CCsNO(0 1 0) surface (Pnma, no. 62), thickness t = 9.6 Å by PBE+D4 => electron affinity 1.0 eV
LiO4Br, Cl substituting for Br in a sheet, 1 in 4 by DFT (PBEsol) (remark: doubtful) => substitution energy -1.5 eV
HfO₈TiZr₂ (I4̄, no. 82), tantalum dopant on a titanium site, 1 in every 4 substituted by DFT (PBE) => calculated widest gap near the Fermi level 3.583 eV, calculated gap between filled and empty levels 0.000 eV
ordered GeTe₀.₅Se₀.₅, freestanding sheet by DFT (PBE) => ionization energy 4.3 eV
rutile-type O₂Zr(1 0 0) surface (P4₂/mnm, no. 136), thickness t = 4.9 Å by r2SCAN meta-GGA => ionization energy 7.9 eV
HfZrO4 (P21/c), (001) surface, 8.0 Å film by vdW-DF2 (remark: doubtful: it includes the strain energy of another functional's geometry) => surface energy 1.5 J/m²
FeV, (110)-oriented film, ≈10 Å thick, V → Ti substitution at the outermost V sites by DFT (PBE) => work function 4.2 eV
ordered AlTe₀.₅Se₀.₅, arsenic dopant on a tellurium site (site 3 of 3) in a sheet, 16.7% As substitution by DFT (PBEsol) => height between the outermost atoms 5.292 Å, mean distance from the doped site to its 3 nearest neighbours 2.415 Å, change in area per atom -0.045 %
AlCrMo(1 1 0) surface (I4mm, no. 107), thickness t = 4.3 Å by DFT (PBEsol) (remark: doubtful) => surface energy 2.4 J/m²
GeSSe (P3m1), sheet, 3 layers by PBEsol+D3 (remark: doubtful) => work function 6.0 eV
zinc-blende SZn(1 1 0) surface, thickness t = 7.7 Å by DFT (PBE) => ionization energy 6.1 eV; vs experiment: ionisation energy 7.5 eV ((110) face, photoemission)
MoSeTe (P63mc), sheet, 3 layers by HSE06@PBE => calculated smallest direct gap 0.614 eV
MnFe3 (Pm-3m) by DFT-LDA (remark: doubtful) => volume 10 Å³ per atom
CaCdO₂ (P4/mmm, no. 123), neutral oxygen vacancy (next to 4 Ca and 2 Cd), supercell size: 32 atoms, reference: pure elements by MACE-MPA-0+D3(BJ) (machine-learned potential) => formation energy 5.2 eV
ordered Hf₀.₅Ti₀.₅Si₂ (F222, no. 22) by SevenNet-l3i5 (machine-learned potential) => lowest optical phonon at the zone centre (negative if imaginary) 129.2 cm⁻¹
Ca2Au2Pb (P4/mbm), (100) surface, 7.8 Å film by DFT-LDA => mean distance to the nearest neighbour 2.902 Å, distance between the film's outermost nuclei 6.201 Å, shortest distance between two atoms 2.825 Å
NaTaO3 (R3c), (11-20) surface, 5.5 Å film by r2SCAN meta-GGA => surface energy 1.0 J/m²
CdF₄Sr(112̄0) surface (R3̄m, no. 166), thickness t = 4.0 Å by DFT-LDA => ionization energy 7.5 eV
BiSbSeTe₂ (P2/m, no. 10), freestanding sheet, 1-layer slab by PBE+D3(BJ) => cleavage energy 0.4 J/m²
MoNiP (P6̄2m, no. 189), sulfur dopant on a phosphorus site (3-fold site), 1 in every 9 substituted by PET-OMAD-S (machine-learned potential) => substitution energy 1.3 eV
C₆TaV₄W (P6̄, no. 174) by DFT (PBE) (remark: doubtful: it includes the strain energy of another functional's geometry) => energy of mixing from V2WC3 and TaV2C3 in the P-62c structure 5.566 meV/atom
AsGa₃InPSb₂(0 1 0) surface (Cm, no. 8), thickness t = 10.5 Å by DFT-LDA => ionization energy 4.9 eV
RhSn (P213), (001) surface, 10.3 Å film by DFT (PBE) (remark: doubtful: it includes the strain energy of another functional's geometry) => surface energy 0.9 J/m²
Ge₂S₇Se₃Sn₃, freestanding sheet by DFT (PBE) (remark: doubtful) => electron affinity 5.5 eV